First-principles data

AlSrNaH6 in No. 216 was studied in OFR2, where its average volume per atom equals 10.9 A^3/atom. RbAcTe2 in P63/mmc was studied in SevenNet-0 (machine-learned potential), where its wavenumber of the lowest-lying optical phonon at the Brillouin zone centre (negative if imaginary) equals 18.00 cm⁻¹. ZnPd2TiLa in No. 119 was studied in r2SCAN, where its average volume per atom equals 19.8 A^3/atom. Experiment gives unstrained BS (rhombohedral layered r-BS, R-3m) a highest zone-centre phonon of 1041 cm⁻¹ (powder, Raman scattering). boron monosulfide in No. 164 (using the BSe cell parameters) was studied in HSE06+D3 (remark: without LO-TO splitting), where its highest-frequency Γ mode without LO–TO splitting equals 1041 cm⁻¹. Within PBEsol, InPtZr6 in No. 200 is found to have a mean density of states in a window of roughly ±0.2 eV centred on EF of 1.137 states/eV per atom, a Hill shear modulus of 46.38 GPa, a Young's modulus E in the Hill approximation of 123.6 GPa, a second-order elastic constant C11 of 218.4 GPa, a second-order elastic constant C12 of 74.70 GPa and a second-order elastic constant C44 of 34.35 GPa. V2Se in No. 129 (using the V2Te cell parameters) was studied in vdW-DF3-opt1, where its wavenumber of the lowest-lying optical phonon at the Brillouin zone centre (negative if imaginary) equals 23.81 cm⁻¹. Within SOGGA, layered lithium niobite (+2% equibiaxial strain in (10-10)) is found to have a computed smallest direct gap of 1.477 eV. Ti3Bi in P63/mmc was studied in PBEsol, where its ΔEf equals -0.16 eV per atom. MgHN in Ama2 was studied in PBEsol, where its computed E_gap equals 2.46 eV. In2Ga2S3Se in P3m1 (at 3 GPa) was studied in r2SCAN50, where its computed smallest direct gap equals 4.329 eV. Within PET-OMAD-S (machine-learned potential), Al3PAsSb in No. 20 is found to have a Debye temperature (elastic) of 361.4 K. In experiments on MgZnO2 (alloy, P63mc), the band gap is 4.5 eV (film). MgZnO2 in P-4m2 (-3% biaxial strain in the (001) plane) was studied in r2SCAN0, where its computed smallest direct gap equals 4.471 eV. zinc titanium nitride in No. 122 was studied in PBEsol, where its average electron effective mass equals 0.70 mₑ. VW2B4 in No. 71 was studied in HSE06, where its average volume per atom equals 9.2 A^3/atom. Within PBEsol, ordered HgS0.5Se0.5 in No. 141 (at a pressure of 2 GPa) (remark: without LO-TO splitting) is found to have a highest-frequency Γ mode without LO–TO splitting of 238 cm⁻¹. Within PBEsol, Al2Cd4AsPN8 in No. 6 (remark: doubtful) is found to have a static k value of 11.3.